Simulation summary

Task: estimate the r2SCAN result for InS [Fm3̄m, #225].
Answer: C44 18.70 GPa

Q: What does PBEsol give for GeZrO₄ [Pmmn, #59]?
A: The calculated direct band gap is 1.352 eV.

Q: What does optB88-vdW give for Hf₂CSi [R3̄m, #166] (at p = 4 GPa)?
A: The DOS near E_F (about ±0.2 eV) is 0.340 states/eV per atom.

Q: What does PBE give for TiO2 [P3121] (-1% uniaxial strain along [0001])?
A: The energy difference ΔE with respect to the unstrained lattice is 0.293 meV per atom and the uniaxial stress (tension positive) is -0.446 GPa.

Task: estimate the r2SCAN result for Na₂NiO₂ [P2₁/m, #11].
Answer: calculated E_gap 0.89 eV

Task: estimate the MACE-MPA-0 (machine-learned potential) result for AuCuSb [P4/nmm, #129] (remark: doubtful: it relaxed to a cell whose proportions differ from the given one's by over 8%; without LO-TO splitting).
Answer: highest-frequency Γ mode without LO–TO splitting 137 1/cm

Q: What does PBE give for AuNiSn₂ [P3̄m1, #164]?
A: The ρ is 10.14 g/cm^3, the mean distance to the closest neighbouring atom is 2.664 Å, the unit-cell parameter a is 4.163 Å, the c is 5.379 Å and the ⟨d_NN⟩ (Au site, 8-fold coordination) is 2.821 Å.
As measured, AuNiSn2 (P-3m1) has a = 4.124, c = 5.292 Å (single crystal, X-ray diffraction).

Task: estimate the PBE result for A15 Nb₃Si [Pm3̄n, #223].
Answer: ρ 7.638 g/cm^3, mean distance to the closest neighbouring atom 2.630 Å, unit-cell parameter a 5.110 Å and ⟨d_NN⟩ (Nb site, 14-fold coordination) 2.969 Å
As measured, it has a = 5.091 Å (X-ray diffraction). As measured, Nb3Si (hexagonal) has a density of 7.8 g/cm³.

Q: What does LDA give for BaCrSb2 [I4/mmm] (remark: doubtful: it includes the strain energy of another functional's geometry)?
A: The formation energy per atom is -0.30 eV atom⁻¹.

Q: What does PBE give for Fe₂PtPdNi₈ [P2/m, #10]?
A: The atomic volume is 11.9 Å^3/atom.

Task: estimate the PBEsol result for Mg4SnZnO6 [P2/m].
Answer: calculated direct band gap 1.333 eV

Q: What does LDA give for CsCl-type KBr?
A: The one-third of the trace of the high-frequency dielectric tensor is 3.132, the directionally averaged long-wavelength refractive index is 1.770 and the Δn (n_e − n_o) is 0.000.
In the lab, KBr (Fm-3m) shows a refractive index of 1.52 (at 10000 nm). In the lab, KBr (NaCl structure, Fm-3m) shows an electronic permittivity of 2.33 (square of refractive index).

Q: What does PBE0 give for TaSbO₅ [P1, #1] (P1 site ordering, fraction of unlike pairs = 33%)?
A: The calculated E_gap is 4.48 eV.

Task: estimate the revPBE result for TiTaRe2 [Pmmm] (-1% biaxial strain in the (010) plane).
Answer: DOS near E_F (about ±0.2 eV) 0.484 states/eV per atom and average Fermi velocity 6.185 10⁵ m/s

Q: What does PBE give for Ru₃Rh₂Al₅ [P4/mmm, #123] (remark: doubtful: the k-mesh, or the interpolation on it, may be too coarse)?
A: The total density of states (TDOS) at E_F is 0.572 states/eV per atom.

Q: What does PBEsol give for MnCo₂Ge [Fm3̄m, #225] (with the lattice vectors of MnCo₂Si) (remark: doubtful)?
A: The magnetic moment is 1.25 μ_B/atom.
As measured, unstrained MnCo2Ge (Fm-3m) has a saturation moment per atom of 1.232 μB.

Q: What does PBE+D3(BJ) give for ordered InTe₀.₅Se₀.₂₅S₀.₂₅ [P3m1, #156]?
A: The atomic volume is 31.0 Å^3/atom.

Q: What does PBEsol give for NiVAs₂ [Pmn2₁, #31] (+1.6% [100] uniaxial strain)?
A: The DOS near E_F (about ±0.2 eV) is 0.633 states/eV per atom, the spin polarization near E_F is -33.72 %, the highest spin moment of any atom is 0.788 Bohr magnetons, the energy difference ΔE with respect to the unstrained lattice is 1.023 meV per atom and the uniaxial stress (tension positive) is 1.668 GPa.

Q: What does PET-OMAD-S (machine-learned potential) give for SnPb₄SeTe₄ [R3m, #160] (remark: without LO-TO splitting)?
A: The highest-frequency Γ mode without LO–TO splitting is 137 1/cm.

Q: What does MACE-MPA-0 (machine-learned potential) give for ordered In₀.₅Al₀.₅Sb [R3̄m, #166]?
A: The atomic volume is 26.3 Å^3/atom.

Q: What does PET-OMat-S (machine-learned potential) give for CdCr₂S₄ thiospinel (-0.5% (001) biaxial strain)?
A: The atomic volume is 19.5 Å^3/atom.
In experiments on unstrained CdCr2S4 (Fd-3m), the volume is 19.05 Å³/atom (diffraction).

Q: What does PBEsol give for A-type Y2O3 [P-3m1] (+0.5% biaxial strain in the (0001) plane)?
A: The hole effective mass m_h* harmonically averaged over directions is 0.880 m_0.

Task: estimate the vdW-DF-C09 result for PbSnO₂ [P4/nmm, #129].
Answer: atomic volume 19.0 Å^3/atom

Task: estimate the LDA result for cubic KCdF3 [Pm-3m] (at 3 GPa).
Answer: atomic volume 15.4 Å^3/atom
Experimentally, KCdF3 (Pnma) at ambient pressure has a volume of 16.13 Å³/atom (diffraction).